First-principles data

Q: What does GGA-PBE give for NiAs2O6 (P-31m) (ε_biax = +2% in the (0001) plane, all other strains zero)?
A: The largest spin moment on one atom is 1.654 μB, the energy relative to the unstrained cell is 11.10 meV/atom and the mean in-plane stress, positive in tension is 8.857 GPa.
In the lab, unstrained NiAs2O6 (P-31m) shows an ordered moment of 2.11 μB (for Ni).

Task: estimate the WC result for WCrO6 (P4/mmm) (-3% biaxial strain parallel to (001)) (remark: doubtful).
Answer: largest spin moment on one atom 0.141 μB

Q: What does LDA give for FeVO4-II (sheared by +2.25% between the [010] and [001] axes)?
A: The largest spin moment on one atom is 3.607 μB, the energy relative to the unstrained cell is -1.137 meV/atom and the shear stress is 1.320 GPa.
Measurements on unstrained FeVO4 (P-1) find an ordered moment of 4.51 μB (for Fe, the largest of three sites, along the ellipse's major axis, at 2 K, by neutron diffraction).

Q: What does PBE+U give for RbMnFeF6 (C2/c)?
A: The largest spin moment on one atom is 4.660 μB.

Task: estimate the GGA-PBE result for Nb10FeSn7 (P-31m).
Answer: largest spin moment on one atom 2.330 μB

Task: estimate the r²SCANh result for MgMnSe2 (P-4m2) (at 0.5 gigapascals).
Answer: largest spin moment on one atom 4.414 μB

Task: estimate the HSE06 result for Mn2SeTe (P2/m) (-3% uniaxial strain along [001]).
Answer: largest spin moment on one atom 4.465 μB

Q: What does PBE+U give for Gd2Ni3Si5 (Ibam)?
A: The largest spin moment on one atom is 6.900 μB.